Calculated properties

[HSE06] Zr2CuHg (P4/mmm): elastic Debye temperature = 227.5 K
[r²SCAN] monoclinic V2MoRuN2 (C2): density of states within about 0.4 eV of the Fermi level = 0.602 states/eV per atom, highest zone-centre vibration of the computed cell = 712.6 cm⁻¹
[HISS] Ca3Sn (Pm-3m): density of states within about 0.2 eV of the Fermi level = 0.049 states/eV per atom
[optB88-vdW] L10 CoPt (P4/mmm), ε_[001] = -1%, uniaxial: density of states within about 0.2 eV of the Fermi level = 1.173 states/eV per atom, mean Fermi velocity = 3.743 10⁵ m/s, spin polarisation near the Fermi level = -63.60 %, largest spin moment on one atom = 1.834 μB, energy relative to the unstrained cell = 0.875 meV/atom, uniaxial stress, positive in tension = -2.061 GPa [experimental value: CoPt (P4/mmm): ordered moment = 1.7 μB (for Co, on a powder)]
[MACE-MPA-0 (machine-learned potential)] tetragonal YTiO (P4/nmm): elastic constant C44 = 53.21 GPa, Poisson's ratio (Hill average) = 0.293, longitudinal speed of sound in a polycrystal = 5.909 km/s, transverse speed of sound in a polycrystal = 3.197 km/s, elastic Debye temperature = 424.0 K
[HSE06] monoclinic RbBe2F5 (C2), [001], [010] shear strain component = +4.5%: calculated band gap = 9.31 eV
[PBEsol] SrPb2Bi (P4/mmm), -0.8% biaxial strain in the (110) plane: lowest optical phonon at the zone centre (negative if imaginary) = 39.12 cm⁻¹
[r²SCAN] WC-type MoP, [11-20], [1-100] shear strain component = +2.25%: lowest optical phonon at the zone centre (negative if imaginary) = 397.0 cm⁻¹, electron-phonon coupling constant λ = 0.283, electrons' mean free path at 300 K = 10.53 nm
[MACE-MPA-0 (machine-learned potential)] orthorhombic Ru3RhAl4 (Pmmm): formation energy = -0.80 eV per atom
[r²SCAN] InGa3N4 (Pmm2) (remark: without LO-TO splitting): highest zone-center phonon frequency = 685 cm⁻¹
[HSE06] cubic ScCo2Sn (Fm-3m), (001) biaxial strain, ε∥ = +3%, ε⊥ = 0: net magnetic moment = 0.80 μB per atom [experimental value: unstrained ScCo2Sn (Fm-3m): saturation moment per atom = 0.255 μB (at 4.2 or 5 K)]
[PBEsol] tetragonal CdIn2PbAs4 (I-42m): volume = 28.8 Å³ per atom